First-principles data

WC gives Mg2Co3Cu3C2 (P-4m2) (at 7.5 GPa) a computed band gap of 0.00 eV.

r2SCAN predicts that HfWTi2O8 (Cm) has a volume of 12.8 Å³/atom.

LDA predicts that a sheet of GeBiSbTe4 (+1% uniaxial strain in its plane, at right angles to a shortest lattice vector) (remark: doubtful) has an electron affinity of 5.28 eV.

PBE gives tetragonal yttrium niobate a volume of 12.7 Å³/atom. Experimentally, YNbO4 (C2/c) has a volume of 12.36 Å³/atom (diffraction).

PET-OMat-S (machine-learned potential) gives In2PAs (R3m) (-3% biaxial strain in the (0001) plane) a volume of 26.8 Å³/atom.

r2SCAN predicts that TaWCr2P4 (Amm2) (at 6 GPa) has a density of states within about 0.2 eV of the Fermi level of 0.372 states/eV per atom.

rSCAN gives LiInFe4O8 (F-43m) (remark: not the ground state; doubtful: it includes the strain energy of another functional's geometry) a formation energy of -1.71 eV/atom.

AM05 predicts that LiCu3Ru2S6 (C2/m) (remark: doubtful: it includes the strain energy of another functional's geometry) has a formation energy of -0.22 eV/atom.

LDA gives Si2CGe (P3m1) (-2.4% uniaxial strain along [0001]) a volume of 14.4 Å³/atom.

PBE+U gives LiTl2NiF6 (Fm-3m) a formation energy of -2.30 eV/atom.

PET-MAD-S 1.6 (machine-learned potential) gives SnSi5C6 (P3m1) a lowest optical phonon at the zone centre (negative if imaginary) of 92.61 cm⁻¹.

r2SCAN gives Na3Mn2F7 (I4/mmm) a largest spin moment on one atom of 4.570 μB.

PBE gives In4AlPAs4 (I4mm) a formation energy of -0.06 eV/atom.

PW91 gives MgCl2 (P42/mnm) a volume of 22.9 Å³/atom. When MgCl2 (P-3m1) is measured, the volume is 22.68 Å³/atom (diffraction).

r2SCAN predicts that Ti5Te4 (I4/m) has a density of states within about 0.2 eV of the Fermi level of 0.721 states/eV per atom.

WC predicts that hafnium orthosilicate (Cmmm) has a mean electron effective mass of 0.53 m_e.

LDA gives Hg2STe (P-4m2) a volume of 29.1 Å³/atom.

r2SCAN gives In5Bi3 (I4/mcm) a computed band gap of 0.00 eV. Experiment gives In5Bi3 (I4/mcm) a band gap of 0 eV (a metal, no gap).

r2SCAN predicts that rock-salt BaS (Fm-3m) has a volume of 33.1 Å³/atom. Measurements on it find a volume of 32.58 Å³/atom (diffraction).

r2SCAN gives CaHgI3 (R3c) a formation energy of -1.21 eV/atom.

PBE+D3(BJ) predicts that Mo3SnS4Se4 (Pmm2) (-0.75% biaxial strain in the (010) plane) has a longest distance from Se to its first shell of neighbours of 2.712 Å and a strain normal to the (010) plane of 0.470 %.

PET-MAD-S 1.6 (machine-learned potential) gives a sheet of ZrTiSe4 (-1% biaxial strain in its plane) an energy relative to the unstrained cell of 2.153 meV/atom and a mean in-plane stress, positive in tension of -0.888 N/m.

PBEsol gives PdNiGe (Pmn21) a formation energy of -0.39 eV/atom.

HSE06@PBE gives Ba2GaTaO6 (P4/mmm) (-1.2% biaxial strain in the (100) plane) a computed smallest direct gap of 3.444 eV.